Simulation summary

monoclinic Co2PtNi2 (001) surface (#12), 8.1 Å slab
functional: GGA-PBEsol
net magnetization: 1.11 μB/atom

monoclinic Ni8Au3 (#12)
functional: optPBE-vdW
net magnetization: 0.37 μB/atom

L12 Fe3Al (Pm-3m)
functional: HSE03
net magnetization: 2.08 μB/atom
expt.: Fe3Al (Fm-3m): saturation moment per atom 1.3 μB

tetragonal FeRhCo2 (100) surface (#119), 5.4 Å slab
functional: r2SCAN+rVV10
net magnetization: 2.02 μB/atom

Np2Se5 (P42/nmc), (001) surface, 15.5 Å film
functional: GGA-PBEsol
remark: doubtful: the k-mesh, or the interpolation on it, may be too coarse
net magnetization: 0.93 μB/atom

tetragonal Co4Zn (#87)
functional: LDA
net magnetization: 1.14 μB/atom

monoclinic CaMnCl6 (#5), 2D sheet, 2 monolayers
functional: r2SCAN+rVV10
net magnetization: 0.38 μB/atom

Fe2Ir (C2/m)
functional: HSE
net magnetization: 2.37 μB/atom

triclinic CrGe2F6 (#2), 2D sheet, 2 monolayers
functional: HSE
net magnetization: 0.44 μB/atom

Pd7Ni5, (100)-oriented slab, approx. thickness 11 Å, Co instead of the outermost Ni
functional: r²SCAN
net magnetization: 0.68 μB/atom

monoclinic VTeI (#11), 2D sheet, layer number N = 1
functional: rSCAN
net magnetization: 0.67 μB/atom

tetragonal CaFePC (#129)
functional: r2SCAN+rVV10
net magnetization: 0.32 μB/atom

orthorhombic GdSi (#62)
functional: PBEsol+U
net magnetization: 3.66 μB/atom
expt.: saturation moment per atom 3.65 μB (single crystal, in a saturating field, 4.2 K, pulsed-field magnetization up to 40 T)

Fe2P2O7, (010)-oriented slab, thickness ≈ 12 Å
functional: r²SCAN
net magnetization: 0.73 μB/atom

trigonal CoAg3Cu2 (11-20) surface (#156), 6.8 Å slab
functional: r²SCAN
net magnetization: 0.32 μB/atom

orthorhombic MoCo5Pt6 (#71)
functional: r²SCAN
remark: doubtful
net magnetization: 0.85 μB/atom

orthorhombic SmOF (001) surface (#62), 3.4 Å slab
functional: r²SCAN
net magnetization: 1.67 μB/atom

monoclinic FeAuSb4 (010) surface (#14), 12.8 Å slab
functional: SCAN+rVV10
net magnetization: 0.14 μB/atom

Na3SbCo2O6 (C2/m)
functional: HSE
net magnetization: 0.50 μB/atom

CsUAuTe3 (Cmcm), (110) surface, 8.4 Å film
functional: GGA-PBEsol
net magnetization: 0.33 μB/atom

Hf2Ni4ZnGa, (10-10)-oriented slab, approx. thickness 10 Å, Co instead of the outermost Ni
functional: GGA-PBEsol
net magnetization: 0.07 μB/atom

tetragonal Li2EuGeS4 (100) surface (#121), 6.5 Å slab
functional: HISS
net magnetization: 0.88 μB/atom

Sc6ReO12 (R-3)
functional: GGA-PBEsol
net magnetization: 0.05 μB/atom

double perovskite La2NiPtO6 (010) surface, 8.5 Å slab
functional: HSE
net magnetization: 0.07 μB/atom